Simulation summary

When MgSiNSb (space group P3m1, No. 156) (+1% uniaxial strain along [0001]) is calculated with RPBE, the E(ε) − E(0) is 0.527 meV/atom and the uniaxial stress (tension positive) is 0.832 GPa.

When Sr3ZrSn2O9 (space group Cmmm, No. 65) (+2% biaxial strain in the (010) plane) is calculated with rigid-ion Morse (force field), the E(ε) − E(0) is 10.36 meV/atom and the average in-plane stress (tensile positive) is 5.833 GPa.

When Sn5Ge11 (space group Pm) (-0.8% biaxial strain in the (001) plane) is calculated with PET-OMat-S (machine-learned potential), the E(ε) − E(0) is 1.175 meV/atom and the average in-plane stress (tensile positive) is -0.854 GPa.

When Ga3PAs2 (space group P3m1, No. 156) (-2% uniaxial strain along [1-100]) is calculated with optB88-vdW, the directionally averaged hole effective mass (harmonic mean) is 0.144 m_0.

We ran DFT-PBE on bcc Au and found that its cell volume per atom is 17.9 A^3/atom. Experimentally, Au (Fm-3m) has a volume of 16.96 Å³/atom (diffraction).

We ran DFT-PBE on TiMn2Bi (space group I4/mcm, No. 140) and found that its magnetic moment is 1.33 Bohr magnetons per atom.

When TaAs (space group I41md, No. 109) is calculated with DFT-r2SCAN, the cell volume per atom is 17.4 A^3/atom.

We ran DFT-r2SCAN on K2Li2GeSe4 (space group Fddd, No. 70) and found that its wavenumber of the lowest-lying optical phonon at the Brillouin zone centre (negative if imaginary) is 11.66 cm-1, its average electronic part of the relative permittivity is 4.631 and its orientationally averaged refractive index in the long-wavelength limit is 2.152.

We ran revPBE on LiPbBi (space group F-43m, No. 216) (remark: without LO-TO splitting) and found that its maximum zone-center phonon frequency (no LO-TO splitting) is 150 cm-1.

When K2CdSiSe4 (space group I-4) is calculated with DFT-PBE, the cell volume per atom is 31.2 A^3/atom.

When MgNi4PbSi2 (space group P-6m2) is calculated with SevenNet-0 (machine-learned potential) (remark: doubtful: it relaxed to a cell whose proportions differ from the given one's by over 8%), the polycrystalline shear modulus in the Voigt-Reuss-Hill approximation is 29.28 GPa, the VRH-averaged elastic modulus E is 78.65 GPa, the second-order elastic constant C11 is 189.8 GPa, the second-order elastic constant C12 is 99.05 GPa, the second-order elastic constant C13 is 63.21 GPa and the second-order elastic constant C33 is 67.42 GPa.

We ran DFT-PBEsol on spinel Zr3N4 (remark: without LO-TO splitting) and found that its maximum zone-center phonon frequency (no LO-TO splitting) is 776 cm-1.

We ran DFT-r2SCAN on AlB2N2P (space group P3m1, No. 156) and found that its cell volume per atom is 9.4 A^3/atom.

When cubic Si3N4 (-1.6% biaxial strain in the (110) plane) is calculated with BLYP, the effective mass of electrons is 0.39 m_0. As measured, Si3N4 (amorphous) has an electron mass of 0.5 m_e (film, approximate value).

We ran rVV10 on SnPtSe4 (space group P-3m1) and found that its a is 3.883 Å, its unit-cell edge length c is 11.13 Å, its calculated density is 7.195 g/cm³, its ⟨dNN⟩ is 2.679 Å, its shortest Pt–neighbor distance in the first coordination shell is 2.585 Å and its maximum first-shell bond length around platinum is 2.585 Å.

When ordered Sn0.5Si2.5Ge2C (space group Pm, No. 6) (-1.5% biaxial strain in the (001) plane) is calculated with DFT-PBEsol, the D(E) averaged from about 0.4 eV below to about 0.4 eV above EF is 0.204 states/eV per atom and the average in-plane stress (tensile positive) is -2.892 GPa.